Simulation summary

Mn2WO7 in P21/c, no. 14 by r2SCAN+U+rVV10 → volume 10.4 Å³/atom
Cs2MgAu4 in Pnma, no. 62 by r²SCAN → volume 32.6 Å³/atom
Sr2MoOS3 in P-1, no. 2 by r²SCAN → volume 22.4 Å³/atom
BiRh3S6 in P-1, no. 2 by r2SCAN+rVV10 → volume 18.3 Å³/atom
Sc3Ir3B in P2/c, no. 13, spin-unpolarized by r²SCAN → volume 15.7 Å³/atom
BeAlVSiO4(PO4) in P3, no. 143 by r2SCAN+U → volume 11.2 Å³/atom
Ba2GaSe3 in P21, no. 4 by r²SCAN → volume 31.4 Å³/atom
Ag3AuTe2 in I4132, no. 214 by r2SCAN+rVV10 → volume 23.2 Å³/atom; vs measured: volume 23.37 Å³/atom (diffraction)